S3Sb4Te3 (#8) by PBE+D3(BJ) -> mean atomic volume 27.5 A^3/atom
ReW2O9 (P-3m1) by MACE-MPA-0 (machine-learned potential) -> mean atomic volume 14.1 A^3/atom
Co4Fe4Mn3Si4V (#215) by PBE -> mean atomic volume 11.1 A^3/atom
face-centered cubic Al by PBEsol -> mean atomic volume 16.2 A^3/atom; vs expt.: volume = 16.41 Å³/atom (diffraction)
Au3Rb3Sb2 (#166) by PBE -> mean atomic volume 35.2 A^3/atom; vs expt.: volume = 32.49 Å³/atom (diffraction)
Zn3WN4 (Pmn21) by PET-OMat-S (machine-learned potential) -> mean atomic volume 12.6 A^3/atom
AlTaTe4 (#10) by PBE+D3(BJ) -> mean atomic volume 27.1 A^3/atom
CdMgTe2 (#122) by PET-OMat-S (machine-learned potential) -> mean atomic volume 35.4 A^3/atom
ScIrSi3 (I4mm) by PBEsol -> mean atomic volume 16.0 A^3/atom
S3Sb4Se3 (#10) by PET-OMat-S+D3(BJ) (machine-learned potential) -> mean atomic volume 25.2 A^3/atom
GeO4Si (#20) by PBEsol -> mean atomic volume 14.5 A^3/atom
scheelite-type O4SiZr by rigid-ion Morse (force field) -> mean atomic volume 9.9 A^3/atom; vs expt.: volume = 9.81 Å³/atom (diffraction)
1T-HfSe2 (P-3m1) by rev-vdW-DF2 -> mean atomic volume 24.9 A^3/atom
CsHO4Se (#14) by SevenNet-0 (machine-learned potential) -> mean atomic volume 19.4 A^3/atom
BaO9Sn3Sr2 (#164) by PBE -> mean atomic volume 14.0 A^3/atom
double perovskite Ba2LiReO6 (Fm-3m) by SevenNet-l3i5 (machine-learned potential) -> mean atomic volume 14.0 A^3/atom
PbSn3O8 (Cmmm) by r2SCAN+rVV10 -> mean atomic volume 12.5 A^3/atom
O6Si2Sn (#5) by PBEsol -> mean atomic volume 14.1 A^3/atom
wurtzite MgTe (P63mc) by r2SCAN -> mean atomic volume 33.7 A^3/atom; vs expt.: volume = 32.42 Å³/atom (diffraction)
HfO4Zr (#11) by PBEsol -> mean atomic volume 11.0 A^3/atom
AlGa2In3N6 (#157) by GFN1-xTB (tight binding) -> mean atomic volume 14.9 A^3/atom
B1 FK by PET-OMAD-S (machine-learned potential) -> mean atomic volume 18.7 A^3/atom; vs expt.: volume = 19.11 Å³/atom (diffraction)
LaCrGe3 (P63/mmc) by SevenNet-0 (machine-learned potential) -> mean atomic volume 19.3 A^3/atom; vs expt.: volume = 19.20 Å³/atom (295 K, diffraction)
Hf2ZrSe6 (P-31m) by PBE+D3(BJ) -> mean atomic volume 24.3 A^3/atom